First-principles data

| Crystal | Space group | Theory | Calculated Eg^dir [eV] | observed |
|---|---|---|---|---|
| rubidium calcium trifluoride | P4/mbm | HISS | 9.851 | RbCaF3 (Pm-3m): band gap = 10.9 eV |